Simulation summary

1. tetragonal calcium acetylide (CaC2) (I4/mmm, tetragonal), P = 4 GPa: PBEsol cell volume per atom 14.6 Å3/atom; vs lab value: CaC2 (P-1) at ambient pressure: volume = 16.32 Å³/atom (diffraction)
2. tetragonal AgAs2Ca (P4/nmm, tetragonal): PBEsol cell volume per atom 20.5 Å3/atom
3. orthorhombic TaTi (Pmmn, orthorhombic): HSE06 density of states within about 0.2 eV of the Fermi energy 0.789 states/eV per atom, Voigt–Reuss–Hill shear modulus 59.54 GPa, Young's modulus E in the Hill approximation 158.8 GPa, Poisson's ratio νH in the Hill approximation 0.334, speed of sound (longitudinal, polycrystalline) 4.714 km s⁻¹, polycrystalline shear wave velocity 2.355 km s⁻¹
4. WO2 (C2/c): revTPSS density of states within about 0.2 eV of the Fermi energy 0.339 states/eV per atom
5. monoclinic C3Lu2Mo2 (C2/m, monoclinic), +0.75% (001) biaxial strain: PET-OMat-S (machine-learned potential) cell volume per atom 14.3 Å3/atom
6. tetragonal BeFeSi (I4mm, tetragonal): WC cell volume per atom 9.6 Å3/atom
7. cubic CdF6LiRb2 (Fm-3m, cubic), +1% (001) biaxial strain: PET-MAD-S 1.6 (machine-learned potential) cell volume per atom 14.9 Å3/atom
8. trigonal S2Se2WZr (P3m1, trigonal): rev-vdW-DF2 density of states within about 0.2 eV of the Fermi energy 0.298 states/eV per atom
9. rhombohedral BaBrPb (R-3m, rhombohedral): vdW-DF-cx Voigt–Reuss–Hill shear modulus 11.86 GPa, Young's modulus E in the Hill approximation 31.52 GPa, elastic constant C11 46.97 GPa, elastic constant C12 29.83 GPa, elastic constant C13 23.13 GPa, elastic constant C33 36.02 GPa
10. hexagonal AlIrLa (P-62m, hexagonal): SevenNet-l3i5 (machine-learned potential) cell volume per atom 21.1 Å3/atom
11. C8H12O4 (P-1), at 4 GPa: r2SCAN+D3(BJ) lowest zone-centre optic mode frequency (negative when imaginary) 98.98 cm⁻¹
12. As2S3 (P-1), +1% uniaxial strain along [010]: HSE06+D3 cell volume per atom 25.9 Å3/atom; vs lab value: unstrained As2S3 (P-1): volume = 24.42 Å³/atom (diffraction)
13. orthorhombic carbon dioxide (CO2) (Pbcn, orthorhombic): HSE06+D3 electron band mass 0.71 m_e
14. trigonal NbS8Sn2Ti (P3m1, trigonal): LDA density of states within about 0.4 eV of the Fermi energy 0.267 states/eV per atom
15. orthorhombic C3Ge4Si (Pmm2, orthorhombic), P = 2 GPa: r2SCAN+rVV10 cell parameter a 3.358 angstrom, lattice parameter b 6.563 angstrom, unit-cell edge length c 5.937 angstrom, volumetric mass density 4.500 g cm⁻³, mean NN distance 1.906 angstrom, distance from silicon to the closest atom in its first coordination shell 1.921 angstrom
16. monoclinic ordered As2S0.5Se2.5 (C2/m, monoclinic): PBEsol cell volume per atom 22.9 Å3/atom
17. tetragonal MnNb2 (I4/mmm, tetragonal): r²SCAN density of states within about 0.2 eV of the Fermi energy 0.479 states/eV per atom, mean Fermi velocity ⟨vF⟩ 6.005 10⁵ m/s, Voigt–Reuss–Hill shear modulus 74.58 GPa, Young's modulus E in the Hill approximation 199.9 GPa, elastic constant C11 344.5 GPa, elastic constant C12 146.6 GPa
18. trigonal B2GaInN4 (P3m1, trigonal): r²SCAN hole eff. mass (directional harmonic avg.) 0.612 m_e, median ħω of optical transitions 8.044 eV
19. tetragonal Co2Fe9Mn (P4/mmm, tetragonal): HSE03 (remark: doubtful: the cell isn't fully relaxed) theoretical energy gap 0.00 eV
20. rhombohedral S2Sc2Se (R-3m, rhombohedral): PET-OMat-S+D3(BJ) (machine-learned potential) Voigt–Reuss–Hill shear modulus 24.33 GPa, Young's modulus E in the Hill approximation 61.24 GPa, elastic constant C11 115.4 GPa, elastic constant C12 33.79 GPa, elastic constant C13 15.55 GPa, elastic constant C33 53.11 GPa
21. K2HgSiSe4 (I-42m), on the lattice of K2HgGeSe4: PBEsol hole eff. mass (directional harmonic avg.) 1.057 m_e, Voigt–Reuss–Hill shear modulus 10.69 GPa, Young's modulus E in the Hill approximation 27.68 GPa, elastic constant C11 37.40 GPa, elastic constant C12 13.50 GPa
22. trigonal CGe3Si2 (P3m1, trigonal), P = 2 GPa: MACE-MPA-0 (machine-learned potential) cell volume per atom 18.0 Å3/atom
23. Ta4NbC5 (I4/m): HISS cell volume per atom 10.9 Å3/atom
24. Sr2Rh2Pt (Immm): LDA (remark: doubtful: it includes the strain energy of another functional's geometry) heat of formation -0.44 eV per atom